Computed values

Compound  Space group  Theory  Remark  Result  measured
Co-Ni compound Co3Ni  P63/mmc  PBEsol  -  largest atomic magnetic moment 1.68 Bohr magnetons; saturation magnetization 1.54 T; abs(P(E_F)) 51 %; energy of the lowest non-ferromagnetic order relative to the ferromagnetic state 121 meV per magnetic atom  -
Lu-Co-Cu compound Lu2Co15Cu2  C2/m  r²SCAN  -  largest atomic magnetic moment 1.95 Bohr magnetons; saturation magnetization 1.23 T; abs(P(E_F)) 57 %; energy of the lowest non-ferromagnetic order relative to the ferromagnetic state 106 meV per magnetic atom  -
manganese nickel antimonide (MnNi8Sb)  I41/a  PBE  -  largest atomic magnetic moment 3.19 Bohr magnetons; saturation magnetization 0.00 T; abs(P(E_F)) 0.0 %; energy of the lowest non-ferromagnetic order relative to the ferromagnetic state -47.5 meV per magnetic atom  -
chromium palladium phosphide (CrPdP)  Pnma  PBE  -  largest atomic magnetic moment 2.83 Bohr magnetons; saturation magnetization 0.83 T; abs(P(E_F)) 83 %; energy of the lowest non-ferromagnetic order relative to the ferromagnetic state 113 meV per magnetic atom  -
Ti-Au-Ga compound TiAuGa  P-6m2  r²SCAN  -  largest atomic magnetic moment 0.55 Bohr magnetons; saturation magnetization 0.00 T; abs(P(E_F)) 0.0 %; energy of the lowest non-ferromagnetic order relative to the ferromagnetic state -10 meV per magnetic atom  -
La2LuNiO6  P21/c  r²SCAN  the magnetic order is undecided  largest atomic magnetic moment 0.87 Bohr magnetons; saturation magnetization 0.00 T; energy of the lowest non-ferromagnetic order relative to the ferromagnetic state -1 meV per magnetic atom  -
strontium cobalt oxide (Sr2CoO4)  I4/mmm  r²SCAN  -  largest atomic magnetic moment 1.68 Bohr magnetons; saturation magnetization 0.27 T; abs(P(E_F)) 73 %; energy of the lowest non-ferromagnetic order relative to the ferromagnetic state 6 meV per magnetic atom  -
Cr2TaWO8  P2  r²SCAN  -  largest atomic magnetic moment 2.57 Bohr magnetons; saturation magnetization 0.64 T; abs(P(E_F)) 100 %; energy of the lowest non-ferromagnetic order relative to the ferromagnetic state 18 meV per magnetic atom  -
palladium metaarsenate  P-31m  HSE06  -  largest atomic magnetic moment 1.44 Bohr magnetons; saturation magnetization 0.00 T; energy of the lowest non-ferromagnetic order relative to the ferromagnetic state -29 meV per magnetic atom  ordered moment 1.92 μB (for Pd, at 5 K, by neutron diffraction, on a powder)
lithium manganese chromium oxide (Li2MnCrO4)  C2/c  PBE+U  -  largest atomic magnetic moment 3.36 Bohr magnetons; saturation magnetization 0.00 T; energy of the lowest non-ferromagnetic order relative to the ferromagnetic state -41 meV per magnetic atom  -
Ti-Co-Rh-Sn compound Ti3Co4Rh2Sn3  I4/mmm  r²SCAN  -  largest atomic magnetic moment 1.41 Bohr magnetons; saturation magnetization 0.40 T; abs(P(E_F)) 91 %; energy of the lowest non-ferromagnetic order relative to the ferromagnetic state 16 meV per magnetic atom  -
BaLu2NiO5  Immm  PBE  -  largest atomic magnetic moment 1.38 Bohr magnetons; saturation magnetization 0.00 T; energy of the lowest non-ferromagnetic order relative to the ferromagnetic state -146 meV per magnetic atom  -
iron hafnium chloride (Fe2HfCl10)  C2/m  r2SCAN+rVV10  -  largest atomic magnetic moment 3.96 Bohr magnetons; saturation magnetization 0.00 T; energy of the lowest non-ferromagnetic order relative to the ferromagnetic state -5 meV per magnetic atom  -
gadolinium protactinium oxide (GdPaO4)  R-3m  PBE  -  largest atomic magnetic moment 6.83 Bohr magnetons; saturation magnetization 0.00 T; energy of the lowest non-ferromagnetic order relative to the ferromagnetic state -2 meV per magnetic atom  -
cesium manganese tribromide  Pm-3m  r2SCAN+U+rVV10  -  largest atomic magnetic moment 4.53 Bohr magnetons; saturation magnetization 0.00 T; energy of the lowest non-ferromagnetic order relative to the ferromagnetic state -31 meV per magnetic atom  CsMnBr3 (CsNiCl3 type, P63/mmc): ordered moment 3.5 μB (for Mn, 4.5 K)
NiBN  R3m  r²SCAN  -  largest atomic magnetic moment 0.94 Bohr magnetons; saturation magnetization 0.36 T; abs(P(E_F)) 69 %; energy of the lowest non-ferromagnetic order relative to the ferromagnetic state 0.0 meV per magnetic atom  -
tantalum vanadium oxide (Ta7V2O9)  P4/mmm  PBE  -  largest atomic magnetic moment 0.64 Bohr magnetons; saturation magnetization 0.08 T; abs(P(E_F)) 32 %; energy of the lowest non-ferromagnetic order relative to the ferromagnetic state 0.0 meV per magnetic atom  -
Cs2KNiO4  P21/m  r2SCAN+rVV10  -  largest atomic magnetic moment 2.09 Bohr magnetons; saturation magnetization 0.00 T; energy of the lowest non-ferromagnetic order relative to the ferromagnetic state -17 meV per magnetic atom  -
FeGe2AsO8  Cmmm  r2SCAN+U  -  largest atomic magnetic moment 4.01 Bohr magnetons; saturation magnetization 0.00 T; energy of the lowest non-ferromagnetic order relative to the ferromagnetic state -20 meV per magnetic atom  -
strontium iron silicide (SrFe2Si2)  I4/mmm  r²SCAN  -  largest atomic magnetic moment 2.12 Bohr magnetons; saturation magnetization 0.00 T; abs(P(E_F)) 0.0 %; energy of the lowest non-ferromagnetic order relative to the ferromagnetic state -32 meV per magnetic atom  -
GdYSeS  R3m  r²SCAN  -  largest atomic magnetic moment 7.02 Bohr magnetons; saturation magnetization 0.00 T; abs(P(E_F)) 0.0 %; energy of the lowest non-ferromagnetic order relative to the ferromagnetic state -16 meV per magnetic atom  -
Mo13Fe3Pt16  Cmmm  r²SCAN  -  largest atomic magnetic moment 3.22 Bohr magnetons; saturation magnetization 0.00 T; abs(P(E_F)) 0.0 %; energy of the lowest non-ferromagnetic order relative to the ferromagnetic state -44 meV per magnetic atom  -
gallium molybdenum selenide (GaMo4Se8)  Imm2  PBE  -  largest atomic magnetic moment 0.18 Bohr magnetons; saturation magnetization 0.04 T; energy of the lowest non-ferromagnetic order relative to the ferromagnetic state 1 meV per magnetic atom  -
Co2FeCl7  P1  r2SCAN+U  -  largest atomic magnetic moment 4.02 Bohr magnetons; saturation magnetization 0.00 T; energy of the lowest non-ferromagnetic order relative to the ferromagnetic state -2 meV per magnetic atom  -
spinel mercury chromite  -  r2SCAN+U  -  largest atomic magnetic moment 2.50 Bohr magnetons; saturation magnetization 0.85 T; energy of the lowest non-ferromagnetic order relative to the ferromagnetic state 4 meV per magnetic atom  ordered moment 1.74 μB (for Cr, assuming a single magnetic phase, at a low temperature, by neutron diffraction, on a polycrystal)
manganese lead oxide (MnPb8O)  P3m1  r²SCAN  -  largest atomic magnetic moment 3.85 Bohr magnetons; saturation magnetization 0.00 T; abs(P(E_F)) 0.0 %; energy of the lowest non-ferromagnetic order relative to the ferromagnetic state -107 meV per magnetic atom  -
barium molybdenum sulfide (BaMo6S8)  R-3  r²SCAN  -  largest atomic magnetic moment 0.17 Bohr magnetons; saturation magnetization 0.07 T; abs(P(E_F)) 6 %; energy of the lowest non-ferromagnetic order relative to the ferromagnetic state 9 meV per magnetic atom  -
distrontium cuprate  Pmmm  r²SCAN  -  largest atomic magnetic moment 0.47 Bohr magnetons; saturation magnetization 0.00 T; energy of the lowest non-ferromagnetic order relative to the ferromagnetic state -79 meV per magnetic atom  Sr2CuO3 (Immm): ordered moment 0.06 μB (for Cu)
manganese iron selenide (MnFeSe2)  Pna21  r2SCAN+rVV10  -  largest atomic magnetic moment 4.20 Bohr magnetons; saturation magnetization 0.12 T; energy of the lowest non-ferromagnetic order relative to the ferromagnetic state -189 meV per magnetic atom  -
rubidium tantalum chloride (Rb2TaCl6)  I4/mmm  r2SCAN+rVV10  -  largest atomic magnetic moment 0.53 Bohr magnetons; saturation magnetization 0.00 T; energy of the lowest non-ferromagnetic order relative to the ferromagnetic state -7 meV per magnetic atom  -
Rb2NiO3  P-1  r2SCAN+U  -  largest atomic magnetic moment 1.93 Bohr magnetons; saturation magnetization 0.00 T; energy of the lowest non-ferromagnetic order relative to the ferromagnetic state -2 meV per magnetic atom  -
gadolinium rhodium silicide (GdRh3Si2)  P6/mmm  PBE  -  largest atomic magnetic moment 6.97 Bohr magnetons; saturation magnetization 0.84 T; abs(P(E_F)) 2 %; energy of the lowest non-ferromagnetic order relative to the ferromagnetic state 3 meV per magnetic atom  -